Simulation summary

Compound; Symmetry; System; experimental value; Functional; Remark; Result
indium aluminum gallium phosphide (InAlGa2P4); Cm, No. 8; (010)-oriented surface, d_slab = 9.9 Å; -; PBE; -; "mean nearest-neighbour (NN) spacing 2.382 Å; film thickness t from the outermost nuclear positions 8.562 Å; minimum interatomic distance 2.317 Å"
intermetallic YAu4Ag; F-43m, No. 216; -; -; PBE; -; electronic density of states near the Fermi level (within about 0.4 eV) 0.479 states/eV per atom
CaPd2P2; I4/mmm; neutral P vacancy, 25-atom cell; -; r2SCAN; -; "average outward movement of the atoms coordinating the defect site 0.124 Å; largest host-atom relaxation distance 0.170 Å"
LiCrRu2; Fm-3m; (110) surface, 6.2 Å film; -; PBE; doubtful; surface formation energy 2.13 J m⁻²
GeSb2SeTe3; -; sheet; -; PBE+D2; -; "theoretical largest energy gap near the Fermi level 0.352 eV; theoretical HOMO-LUMO gap 0.352 eV"
intermetallic Rb3Bi; P63/mmc, No. 194; neutral rubidium monovacancy (11-fold site), supercell of 24 atoms; -; PBE; -; "average outward movement of the atoms coordinating the defect site -0.151 Å; largest host-atom relaxation distance 0.495 Å"
BiSbTe3; Cm, No. 8; sheet, 2-layer stack; -; PBE+D3(BJ); -; m_h* (harmonic average over directions) 0.251 m0
calcium magnesium oxide (CaMgO4); P21/c, No. 14; (001)-oriented surface, d_slab = 7.7 Å; -; LDA; -; E_vac − E_CBM 1.94 eV
In5P3As2; R3m; (11-20) surface, 6.4 Å film; -; PBE; -; ionization potential 5.09 eV
Ni2PClBr2; Pmm2, No. 25; sheet, 1 monolayer; -; PBE+D3(BJ); -; net spin moment 0.18 μ_B/atom
intermetallic Ag2CuSn(100) surface; P21/m, No. 11; d_slab = 14.6 Å; -; PBE; doubtful: it includes the strain energy of another functional's geometry; surface formation energy 0.71 J m⁻²
LaSO; Cmce; (110) surface, 13.4 Å film; LaSO (Cmce): optical gap = 2.56 eV (the onset of absorption within the sulphur pairs, at an unstated temperature, by diffuse reflectance, on a powder); PBEsol+D3(BJ); -; theoretical band gap 1.70 eV